Q: What does PBEsol on HSE06 geometries give for the F–F complex (Fᵢ–Fᵢ) in bixbyite In₂O₃ (charge -1, spin 1/2, about C1 symmetry, nucleus: In with 6 O at 2.11 to 2.24 Å, 4.64 Å from the atom with the most spin) (remark: the isotropic part lacks core polarization)?
A: The isotropic hyperfine coupling constant a_iso for ¹¹⁵In is -28.2 MHz and the anisotropic ¹¹⁵In hyperfine interaction constant b (A∥ = a + 2b) is 2.03 MHz.

Q: What does LAK on r2SCAN geometries give for an H atom (neighbours Zn at 1.61 Å (which has 3 O), Zn at 1.75 Å (4 O); nearest O at 2.53 and 2.53 Å) at an O vacancy holding one H (charge 0; as H on metal; the missing O was bonded to 1 Ga and 2 Zn; nearest metals Zn at 1.4 Å, Zn at 2.0 Å, Ga at 2.6 Å, Ga at 3.2 Å and Zn at 3.5 Å) in amorphous Ga-Zn mixed oxide with a molar Ga-to-Zn ratio of 1:2 (remark: not checked against measurements; a learned potential made the glass; this form is never the stable one in HSE06)?
A: The isotropic hyperfine coupling a_iso(¹H) is 9.6 MHz, the A_min(¹H) (hyperfine principal value of smallest magnitude) is 8.3 MHz, the middle eigenvalue of the ¹H hyperfine matrix (ordered by magnitude) is 8.8 MHz and the largest-magnitude principal value of the ¹H hyperfine tensor is 11.6 MHz.

Q: What does RPBE + transition-state theory with a kT/h prefactor give for O vacancy in the vicinity of the a-InGaZnO₄/a-SiO₂ interface (model no. 2) (5.4 Å into the amorphous SiO2 from interface 1, total charge 0, reaction: Si-Si + H2O → Si-OH + H-Si) (remark: one path at one site in one model; may include a change elsewhere in the stack; not checked against measurements)?
A: The log10 of the ZPE-corrected forward rate constant in s⁻¹ at 125 °C is -12.8, the log10 of the ZPE-corrected forward rate constant in s⁻¹ at 400 °C is -2.1, the log10(k_rev/s⁻¹) with zero-point energy correction at 125 °C is -11.0 and the log10(k_rev/s⁻¹) with zero-point energy correction at 400 °C is -1.0.

Task: estimate the PBEsol result for a foreign W atom on the (111) crystal face of Cu [Fm-3m, No. 225] (unreconstructed vicinal (332) surface, close-packed B-type steps (triangular microfacet), terrace width 11.7 Å, W adatom in an fcc hollow site on the terrace, one per 7.6 Å of step length) (remark: not checked against measurements; on a coarse k-mesh).
Answer: relative energy ΔE with respect to the preferred terrace adatom site 0.08 eV

Q: What does RPBE//rev-vdW-DF2 give for the reaction Mo(CH2CHCH2)Cp(CO)2(g) + 1/8 (CH3)3CNH2(g) → Mo(s) + 11/4 CH3CCH(g) + 1/8 CH3CN(g) + 2 CO(g) (remark: this method missed its lab check, putting depositions too far uphill)?
A: The electronic energy change of the reaction, ΔE is 5.40 eV, the reaction Gibbs energy at 200 °C with all gaseous species at partial pressures of 1 bar is 2.00 eV, the reaction Gibbs energy at 300 °C with all gaseous species at partial pressures of 1 bar is 1.36 eV and the reaction Gibbs energy at 400 °C with all gaseous species at partial pressures of 1 bar is 0.72 eV.

Q: What does LC-ωPBE-D3(BJ)/SMD//B3LYP-D4 give for the Si–N bond-breaking reaction between HCl and Si(NH₂)₂(OH)-NHSiH₃ (silicon nitride in the cluster approximation) under aqueous conditions (3 extra explicit H2O, [preassociated etchant] = 1 M, associative mechanism) (remark: this method missed its lab check)?
A: The Gibbs free energy of the reactant complex relative to the separated reactants at 25 °C is -34.8 kJ/mol, the Gibbs activation energy ΔG‡ of TS1 measured from the separate reactants (3 H transfers with formation of the Si-O bond, 25 °C) is 20.2 kJ/mol, the ΔG of the first intermediate (adduct) vs. separated reactants at 25 °C is -86.9 kJ/mol, the ΔG(separated reactants → TS2) at 25 °C with 3 H transfers in TS2 is 1.4 kJ/mol, the free energy of intermediate 2 (an adduct) with respect to the isolated reactants at 25 °C is -55.8 kJ/mol and the Gibbs free energy of TS3 (Si-Cl bond formation) relative to the separated reactants at 25 °C is 17.0 kJ/mol.

Q: What does LAK on r2SCAN geometries give for a Ga atom (bonded to 5 O; 3.07 Å from the defect) at interstitial H (charge +1; as a hydroxyl; nearest metals Zn at 2.4 Å, In at 2.7 Å, Zn at 2.9 Å, Ga at 3.0 Å and Zn at 3.0 Å) in a-InGaZnO₄ obtained at a quenching rate of 3 K ps⁻¹ (remark: such values missed their lab check; a learned potential made the glass; includes a lasting rearrangement of the glass)?
A: The ⁷¹Ga quadrupole coupling constant (C_Q) is -6.0 MHz.

Q: What does PBEsol ΔSCF on r2SCAN+rVV10 geometries give for a surface O atom (bonded to H and 2 Zr; 0.1 Å above the adsorbate-free surface's top heavy atom) beside reacted HBr (split into Br (on Zr) and H (on O)) on pristine (-111) facet of m-ZrO₂ (surface coverage 0.75 nm⁻²) (remark: its lab check passed, but had no case like this; other products may be lower)?
A: The O 1s BE (vs. E_vac of the adsorbate-free surface, one-point calibration to experiment) is 536.68 eV and the O 1s CLS relative to the substrate component is 1.34 eV.

Q: What does HSE06 give for the Ir interstitial in β-N₄Si₃ (total spin moment of 1 μB in the 0 charge state and 0 μB in the -1 charge state) (remark: such energies were too low in their lab check)?
A: The vertical luminescence energy for conduction-band electron capture, initial defect charge 0 is 1.08 eV, the vertical electron photoionization energy of the defect in charge state -1 is 4.00 eV, the vertical luminescence energy for valence-band hole capture, initial defect charge -1 is 1.76 eV and the E_opt (vertical), hole photoionization to the valence band from charge 0 is 4.68 eV.

Q: What does PBE0-D3(BJ) on r2SCAN+rVV10 geometries give for the reaction Si-C + H2O → Si-OH + H-C of one molecule with one Si-C bond in hydrogenated amorphous SiCN with 21 atomic percent hydrogen (simulated as Si₄₆N₃₂C₂₆H₂₈) (a single 1.92 Å bond, picked for its low TS energy, between the attacked Si (bound to 2 N, 2 C) and the leaving C (bound to 1 H, 3 Si, angles to the bond 84°, 111°, 113°)) (remark: the glass is a bond-switching model; this glass's gap and easiest reactions may be those of defects)?
A: The computed E_g(Γ) before the molecule arrives is 3.26 eV, the computed HOMO–LUMO gap of the reactant-complex cell at Γ is 3.18 eV and the computed zone-centre energy gap of the cell at the product geometry is 3.42 eV.

Task: estimate the PBEsol result for the band of the O-H stretch of hydrogen-bonded OH bonded to Si (the higher in wavenumber of 2 such; one mode per cell) at the reacting site before the step O-H* + Hf(NEtMe)4 → O-Hf(NEtMe)3* + HNEtMe on amorphous SiO₂ surface model (OH coverage = 4.1 nm⁻²) (cell area 1.5 nm²) (remark: not checked against measurements; one small patch, and a learned potential made the glass; rough, from few k-points).
Answer: infrared band strength per cell, summed over the two in-plane axes 650 km/mol

Task: estimate the r2SCAN on r2SCAN+rVV10 geometries result for a vacancy of N at the 180° domain wall on (21-30) in wurtzite AlN (an IDB* with a kink every 2½ cells, whose step moves those kinks, charge +1, one defect per 123 Å² of wall) (remark: not checked against measurements; uncorrected for its images' field, which can attract the wall).
Answer: domain-wall step barrier through the defect, easier direction 0.928 eV, activation energy for the domain wall to step through the defect (harder direction) 0.930 eV, overall barrier to wall passage through the defect, lower-barrier direction 1.748 eV and E_a for domain-wall motion past the defect (overall, hard direction) 1.748 eV

Task: estimate the LC-ωPBE-D3(BJ)/SMD//B3LYP-D4 result for the aqueous reaction HF + SiH(OH)2(SiH3) → SiHF(OH)2 + SiH4 (undissociated molecules at 1 mol/L in pure water, no explicit solvent) (remark: checked against only a few measurements; the continuum hydrates HF too weakly).
Answer: G(products) − G(reactants) at 25 °C -153.0 kJ/mol

Q: What does r2SCAN give for Cl_i in a-In-Ga-O (In:Ga = 3:1) (charge -1, as a chloride ion, with Cl bonded to In at 2.59 Å, In at 2.61 Å, In at 2.69 Å, In at 2.95 Å) (remark: a learned potential made the glass)?
A: The highest local vibrational mode frequency of the defect (harmonic, frozen host) is 258 cm^-1 and the AIM charge q(Cl) of that atom is -0.69 e.

Task: estimate the ωB97M-V//r2SCAN+rVV10 result for SiMe2(NMe2)2 adsorbed on a free monolayer of MoS2, with one top S in 16 missing (adsorbed as the whole molecule, 0.72 per square nanometre) (remark: not checked against measurements).
Answer: ΔE_ads (negative means binding) -0.76 eV

Q: What does optB88-vdW//rev-vdW-DF2 give for the reaction SiHOC(CH3)(CHC(CH3)(O))* → acac* + SiH* on Si-terminated MnP-type RhSi(011) (axes b < a < c) (acac: acetylacetonate) (remark: not checked against measurements)?
A: The energy change of the surface reaction, each species adsorbed on its own is 1.06 eV.

Measurements on LuAlSi (Cmcm) find a = 3.961, b = 10.047, c = 5.61 Å (295 K, XRD, on the paper's own axes).
Task: estimate the r2SCAN result for LuAlSi [Cmcm] (axes a < c < b).
Answer: a-axis lattice constant 3.944 angstrom, b-axis length 9.993 angstrom and lattice parameter c 5.584 angstrom

Q: What does PBE0-D3(BJ)//ωB97X-D3(BJ) give for the gas-phase dissociative ionization e⁻ + TiOF2 → TiOF⁺ + F + 2 e⁻ (remark: not checked against measurements)?
A: The thermodynamic threshold energy at 0 K is 14.08 eV.

Q: What does ωB97M-V//ωB97X-D3(BJ) give for gaseous FCN (name: cyanogen fluoride) (remark: not checked against measurements)?
A: The vertical photodetachment energy of the anion is 2.48 eV.

Task: estimate the r2SCAN-D4/SMD//B3LYP-D4 result for the aqueous oxidation of the Si-H bond of Si(SiH3)3-H (a cluster model of silicon) by H2O2 with F⁻ (3 further explicit waters, etchant at 1 mol/L, its parts already together, an alternative to the lowest path found, multistep oxidation) (remark: this method missed its lab check).
Answer: Gibbs free energy of activation ΔG‡ at 25 °C for the greatest climb from the reactants or any previously reached minimum 88.9 kJ/mol

Q: What does r2SCAN+rVV10 give for a Si atom (bonded to 2 H and 2 I) of intact adsorbed SiH2I2 on bare C54-TiSi2(001) (coverage 0.64 per nm²) (remark: the thin slab distorts; the surface is metastable, as it has a lower form; at best metastable, as a reacted form is lower)?
A: The Si–H bond length is 1.48 angstrom, the Si–I bond length is 2.50 angstrom and the height z (z = 0 at the top heavy atom of the adsorbate-free surface) is 3.6 angstrom.

Q: What does TASK give for near-interfacial V_O in an amorphous Al₂O₃/InGaZnO₄ bilayer, both layers amorphous (depth in a-Al₂O₃ = 1.4 Å, relative to interface 2) (remark: one site in one model; one charge is only metastable; a nearby site is lower; a lower state of another sort isn't counted; a lower structure may be missing; the same calculation in HSE06 missed its lab check)?
A: The thermodynamic charge-state transition energy (+2/+1) measured from the valence band top of amorphous InGaZnO₄ is 3.84 eV and the thermodynamic charge-state transition energy (+2/0) measured from the valence band top of amorphous InGaZnO₄ is 2.77 eV.

Task: estimate the CCSD(T)//ωB97X-D3(BJ) result for the electron-attachment-induced fragmentation of vapor-phase RuO₂Br into RuO₂⁻ and neutral Br (remark: not checked against measurements; some of this molecule's thresholds have a large triples correction).
Answer: thermodynamic threshold energy at 0 K 0.54 eV

Task: estimate the ωB97M-V//ωB97X-D3(BJ) result for dissociative electron capture by gaseous Si₂H₅ to give SiH₃SiH + H⁻ (remark: not checked against measurements).
Answer: thermodynamic threshold energy at 0 K 2.15 eV